Simulation summary

Formula & Space group & Case & lab value & Theory & Remark & Calculated band gap [eV] \\
\hline
orthorhombic CaCl$_2$ & Pnnm & - & band gap = 10.5 eV (single crystal, XPS and quantum yield) & HSE06@PBE & - & 7.2 \\
CsCl-type CsBr & Pm$\bar{3}$m & on the lattice of CsCl & unstrained CsBr (Pm-3m): band gap = 7.3 eV & GW (G0W0 from PBE) & - & 6.8 \\
Al3 As1 Ga1 Sb3 & Cm & +2% biaxial strain in the (100) plane & - & PBEsol & - & 0.2 \\
Ge1 Si1 Sn2 & C2/m & +1.5% biaxial strain in the (100) plane & - & HSE06 & doubtful: the step to a band edge, which was taken from another method's bands, may not hold here & 0.0 \\
cubic BaZrO3 & Pm-3m & +3% biaxial strain in the (001) plane, other dimensions held & unstrained BaZrO3 (perovskite, Pm-3m): band gap = 5.0 eV (powder, optical spectroscopy) & GW (G0W0 from PBEsol) & - & 4.4 \\
Br4 Cd1 Zn1 & - & 2D form, on the lattice of CdZnCl4 & - & rSCAN & - & 3.9 \\
In1 Li1 O6 Sn2 & Pmm2 & -1.5% biaxial strain in the (001) plane, other dimensions held & - & PBEsol & - & 1.0 \\
Ni2 Si1 Zn3 & Fd$\bar{3}$m & - & - & PBE & - & 0.0 \\